[PBE+D4] cotunnite-type CaF2: calculated lowest direct bandgap = 7.503 eV; vs expt.: CaF2 (Fm-3m): smallest direct gap = 12.1 eV (far-UV reflectance)